Computed values

| compound | symmetry | case | experimental value | theory | remark | result |
|---|---|---|---|---|---|---|
| HfTiS4 | P2/m | sheet, 2 layers | - | SCAN | - | ionization potential 6.33 eV |
| rhombohedral Mg4SSe3(11-20) | R3m | 8.2 Å thick film | - | HSE06 | - | theoretical band gap 3.96 eV |
| orthorhombic PtZrSi2 | Pmc2_1 | V_{Pt} (q = 0) defect, vs. pure elements, 32 atoms/cell | - | r²SCAN | - | formation energy 2.40 eV |
| L10 AuPd(110) | - | 6.0 Å thick film | - | r²SCAN | doubtful: it includes the strain energy of another functional's geometry | surface energy 1.44 J/m2 |
| hexagonal MoHfN2 | P-6m2 | - | - | vdW-DF-C09 | - | density of states within about 0.4 eV of the Fermi level 0.547 states/eV per atom |
| trigonal GaIn3Te2Se2 | P3m1 | Ge_{In} defect (next to 1 In and 3 Te), substitution level 1/12 | - | PET-OMat-S+D3(BJ) (machine-learned potential) | - | substitution energy 0.73 eV |
| cubic NbCs2SbO6 | Fm-3m | - | - | PBEsol | - | static dielectric constant 43.7 |
| hexagonal NbSiC2 | P6_3mc | V_{Si} (q = 0) defect, periodic cell with 32 atoms | - | PBE | - | mean outward shift of the defect site's first shell of neighbours 0.206 Å; largest shift of a host atom 0.261 Å |
| monoclinic SnGeS4 | P2/m | two-dimensional crystal, 1 monolayer | - | HSE06@PBE | - | theoretical smallest direct gap 1.893 eV |
| Ag2IBr | P4/mmm | - | - | GFN1-xTB (tight binding) | - | volume 27.1 Å³/atom |
| triclinic NbTaSc2O8 | P1 | - | - | r²SCAN | doubtful: it includes the strain energy of another functional's geometry | energy of mixing from ScTaO4 and ScNbO4 in the Pc structure 0.273 meV/atom |
| Zr3Si3N8 | R-3m | - | - | PET-OMat-S (machine-learned potential) | - | bulk modulus 210 GPa |
| monoclinic PtHfSSe3 | Pm | - | - | MACE-MPA-0+D3(BJ) (machine-learned potential) | - | volume 21.7 Å³/atom |
| Zn2SeTe | P3m1 | (11-20) surface, 8.2 Å film | - | WC | - | ionization potential 5.49 eV |
| 3R-WS2 | R3m | sheet, 1 layer | - | LDA | - | cleavage energy 0.19 J/m2 |
| B2 RuAl | Pm-3m | (110) surface, 16.8 Å film | - | PBEsol | - | surface energy 2.57 J/m2 |
| chalcopyrite GaCuSe2(110) | - | 10.1 Å thick film | - | PBE | - | surface energy 0.32 J/m2 |
| TiS2 | - | Al_{Ti} defect in a sheet, 8.33% Al doping | - | PBEsol | - | density of states within about 0.4 eV of the Fermi level 0.147 states/eV per atom |
| ScGa3Al2N6 | P3m1 | Ge substituting for Ga (site 1 of 3), 1 in 9 | - | LDA | doubtful: the moment doesn't fit the electron count, so bands are partly filled on this k-mesh | net spin moment of the cell 0.640 μB; largest spin moment on one atom 0.105 μB |
| orthorhombic BaH2(010) | Pnma | 6.2 Å thick film | - | PBE | - | electron affinity 0.99 eV |
| trigonal Al3As2Sb | P3m1 | Al_{i} (q = 0) defect, periodic cell with 24 atoms | - | PBE+D3(BJ) | - | theoretical gap between filled and empty levels 0.000 eV |
| beta-CuI | P6_3mc | Zn_{Cu} defect, substitution level 1/18 | undoped CuI (F-43m): band gap 2.95 eV | PBEsol | - | theoretical widest gap near the Fermi level 0.851 eV; theoretical gap between filled and empty levels 0.000 eV |
| orthorhombic Ga(010) | Cmce | 7.6 Å thick film | Ga (Cmce): work function 4.32 eV (polycrystal, photoelectric effect) | PBEsol | - | work function 4.43 eV |
| tetragonal Hg2SeS | P-4m2 | - | - | LDA | - | density 8.033 g/cm³; mean distance to the nearest neighbour 2.560 Å; mean distance from Se to its 4 nearest neighbours 2.625 Å; mean distance from S to its 4 nearest neighbours 2.538 Å |
| α-Sn(110) | Fd-3m | 9.4-Å-thick slab passivated with hydrogen | - | WC | - | ionization potential 4.50 eV |
| orthorhombic SnGeSSe | Pmc2_1 | - | - | PBEsol | without LO-TO splitting | highest zone-center phonon 302 cm-1 |
| HfZr | P-6m2 | (11-20) surface, 6.3 Å film | - | AM05 | - | surface energy 2.07 J/m2 |
| RbSO2F | P21/m | (001) surface, 20.4 Å film | - | PBEsol | - | mean distance to the nearest neighbour 1.830 Å; distance between the film's outermost nuclei 18.70 Å; shortest distance between two atoms 1.478 Å |
| K2NiF4-type VSr2O4 | - | - | volume 13.22 Å³/atom (diffraction) | r²SCAN | - | volume 13.1 Å³/atom |
| RhTe2 | Pnnm | (100) surface, 10.8 Å film | - | PBE | - | density of states within about 0.2 eV of the Fermi level 0.800 states/eV per atom |
| trigonal RhAsI | P3m1 | two-dimensional crystal, 1 monolayer | - | PBEsol | - | density of states within about 0.2 eV of the Fermi level 0.723 states/eV per atom |
| CdZnS2 | R3m | (11-20) surface, 11.8 Å film | - | PBEsol | - | electron affinity 4.19 eV |